Calculated properties

compound; space group; theory; remark; ΔHf [eV atom⁻¹]; expt.
SrMgPd2Zn; I-4m2; TM; -; -0.43; -
IrGe2; Fm-3m; RPA@r²SCAN; -; -0.16; -
Al2CS; I-42d; HSE06 hybrid DFT; -; -0.68; -
VFe5Al4; P4/mmm; DFT-LDA; -; -0.46; -
NbMo2Ru3; P-6m2; SevenNet-0 (machine-learned potential); -; -0.03; -
CsMnFeO6; P-31c; r2SCAN meta-GGA; not the ground state; -1.33; -
BaAg2Ge3; P6/mmm; DFT (PBEsol); -; -0.22; -
V5W4; P-3m1; PET-OMat-S (machine-learned potential); -; -0.07; -
PNbO4; C2/c; AM05; doubtful: it includes the strain energy of another functional's geometry; -2.02; -
MgZrIrAl; F-43m; DFT (PBEsol); -; -0.65; -
CsKNa2Hg4P4; I4mm; DFT (PBEsol); -; -0.13; -
Co6NiTa2V2; P3m1; MACE-MPA-0 (machine-learned potential); -; -0.09; -
Ag2CaGe; Fm-3m; DFT (PBEsol); -; -0.23; -
C4H10Br2AuN10; P-1; r2SCAN meta-GGA; doubtful: it includes the strain energy of another functional's geometry; -0.02; -
VMoCo8; P4/m; r2SCAN meta-GGA; doubtful; 0.03; -
Y2OsNiGe4; Amm2; HSE06 hybrid DFT; -; -0.62; -
CoNiCu5; Cm; HSE06 hybrid DFT; doubtful: it includes the strain energy of another functional's geometry; 0.09; -
Cs2PtBi2; Cmcm; revTPSS; doubtful: it includes the strain energy of another functional's geometry; -0.34; -
Mn5Ni; P4/mmm; r2SCAN meta-GGA; doubtful: it includes the strain energy of another functional's geometry; 0.21; -
Y2SeO5; Aem2; r²SCAN+D3(BJ); -; -2.82; -
Cd3Hg3S2Te4; P3m1; DFT-LDA; doubtful: it includes the strain energy of another functional's geometry; -0.23; -
CsCd4N2As; P4/mmm; PET-MAD-S 1.6 (machine-learned potential); -; 0.21; -
La4CoBi2; I4/mmm; DFT (PBEsol); -; -0.68; -
AuBr3; P21/c; r²SCAN+D3(BJ); doubtful: it includes the strain energy of another functional's geometry; -0.36; formation enthalpy = -53.26 kJ/mol (298 K)
CoTi2S4; C2/m; r2SCAN meta-GGA; -; -1.31; -
Mo3As; Pm-3n; rSCAN; doubtful: it includes the strain energy of another functional's geometry; -0.03; -
AuCu2Al; P4/mmm; DFT (PBEsol); -; -0.25; -
wurtzite MgTe; -; RPA@r²SCAN; -; -1.11; formation enthalpy = -208 kJ/mol (powder, tabulated experimental enthalpy)
Sn4Si3; R3m; DFT (PBEsol); -; 0.15; -
Ga7P2Bi2Sb3; R3m; r2SCAN meta-GGA; -; -0.17; -
KAg2PO4; I-42m; RPA@r²SCAN; -; -1.63; -
LiBaPb3B3N6; R-3m; DFT (PBEsol); -; -0.38; -